First-principles data

PBEsol run on PdTe (#63) finished: lattice parameter a = 4.151 Å, lattice constant b = 7.210 Å, cell length c = 5.617 Å, crystal density = 9.245 g/cm^3, nearest-neighbor distance averaged over all atoms = 2.780 Å, average distance between Pd and its 8 nearest neighbours = 2.788 Å; vs measured: PdTe (kotulskite, nickeline type, P63/mmc): density = 9.18 g/cm³
PBEsol run on CaSb2O6 (#12) finished: computed minimum direct band gap = 1.983 eV
optPBE-vdW run on GaSc2P (#63), -0.5% biaxial strain parallel to (001) finished: density of states within about 0.2 eV of the Fermi energy = 0.558 states/eV per atom, strain-induced change in total energy = 0.399 meV per atom, average in-plane stress (tensile positive) = -0.702 GPa
r²SCAN run on ordered Hf0.5Ti0.5Rh3 (#123) finished: crystal density = 12.09 g/cm^3, nearest-neighbor distance averaged over all atoms = 2.703 Å, lattice parameter a = 5.478 Å, cell length c = 3.862 Å, mean distance between the titanium site and the 12 closest atoms = 2.716 Å
PBEsol run on Li4Sr3BaSb4 (#12) finished: aggregate shear-wave velocity V_S = 2.476 km/s, Debye temperature from elastic constants = 267.7 K
HSE06 run on half-Heusler HfPdSn (F-43m), at 1.5 GPa finished: computed minimum direct band gap = 1.770 eV
LDA run on GaSiSb (#164), in the GaGeSb lattice finished: lowest optical phonon frequency at Γ (imaginary shown as negative) = 43.44 cm⁻¹
vdW-DF run on Au8PtNi (#83) finished: Γ-point frequency of the computational cell's topmost phonon branch = 153.7 cm⁻¹
r²SCAN run on IrTa (#63) finished: lattice parameter a = 2.954 Å, lattice constant b = 10.10 Å, cell length c = 4.398 Å, crystal density = 18.90 g/cm^3, nearest-neighbor distance averaged over all atoms = 2.617 Å
r²SCAN run on In2Au2Ca (#139) finished: density of states within about 0.2 eV of the Fermi energy = 0.477 states/eV per atom, orientationally averaged unscreened plasma frequency = 6.606 eV, in-plane Drude plasma frequency = 6.690 eV, ω_p ∥ c = 6.436 eV, product of resistivity and electron mean free path, averaged over directions = 10.80 10⁻¹⁶ Ω m², basal-plane ρλ = 10.28 10⁻¹⁶ Ω m²
PET-OMat-S (machine-learned potential) run on Ge3C (#164) finished: ΔE_f = 0.52 eV/atom
PBEsol run on Cd5Pt (#189) (remark: without LO-TO splitting) finished: highest optical phonon frequency at Γ = 165 cm⁻¹
r²SCAN run on Zn2STe (P3m1), +3% uniaxial strain along [11-20], other dimensions held finished: lowest optical phonon frequency at Γ (imaginary shown as negative) = 37.54 cm⁻¹
r²SCAN run on CdNaRbS2 (#119) finished: electron effective mass = 0.27 mₑ
SevenNet-0 (machine-learned potential) run on HfTiN2O (I4mm) finished: Hill shear modulus = 24.50 GPa, Hill-averaged Young's modulus = 69.35 GPa, second-order elastic constant C11 = 153.2 GPa, second-order elastic constant C12 = 138.1 GPa, second-order elastic constant C13 = 110.0 GPa, second-order elastic constant C33 = 208.4 GPa
HSE03 run on ZnPt2Cu (#119) finished: computed band gap E_g = 0.00 eV
LDA run on hcp Co (#194) (remark: doubtful) finished: average Fermi velocity = 3.627 10⁵ m/s
r²SCAN run on In3Al2P2Bi3 (#160) finished: volume = 30.6 Å³/atom
HSE06 run on HgZnCd2Te4 (#6) finished: Γ-point frequency of the computational cell's topmost phonon branch = 166.5 cm⁻¹, mixing energy relative to CdHgTe2 and CdZnTe2 in the Pmc21 structure = 5.083 meV per atom
HLE16 run on GaCdAsS (#160) finished: harmonic average of the effective mass of holes over crystal directions = 0.194 mₑ
PBEsol run on Mg6SiAl (P4/mmm) finished: ΔE_f = 0.00 eV/atom
HSEsol run on PbSn2Si (#187) finished: lowest optical phonon frequency at Γ (imaginary shown as negative) = 21.70 cm⁻¹
r²SCAN run on Sn6SiO8 (#216) finished: volume = 18.5 Å³/atom; vs measured: Sn6SiO8 (P63mc): volume = 18.77 Å³/atom (diffraction)
SG4 run on La2Rh4Zn5In (Cmmm) (remark: doubtful: it includes the strain energy of another functional's geometry) finished: ΔE_f = -0.48 eV/atom
r²SCAN run on OsNb2 (#164) finished: crystal density = 12.63 g/cm^3, nearest-neighbor distance averaged over all atoms = 2.764 Å, lattice parameter a = 4.537 Å, cell length c = 5.548 Å, mean distance between the osmium site and the 8 closest atoms = 2.776 Å
r²SCAN+rVV10 run on SnGeBi2Te5 (R3m), +2.4% uniaxial strain along [1-100] finished: lowest optical phonon frequency at Γ (imaginary shown as negative) = 24.06 cm⁻¹
LDA run on RbNbS2 (P-6m2) finished: computed minimum direct band gap = 1.132 eV
r²SCAN run on BaAgP (I41md) finished: computed band gap E_g = 0.42 eV
PBEsol run on KRb2I3 (#164) finished: Debye temperature from elastic constants = 115.8 K
CAM-B3LYP run on Al3In2P2Sb3 (#160), at 1 GPa finished: computed band gap E_g = 2.97 eV
vdW-DF-C09 run on PNO (Cc) finished: computed band gap E_g = 4.72 eV
r²SCAN run on PtRuTi4Si4 (#12) finished: computed band gap E_g = 0.00 eV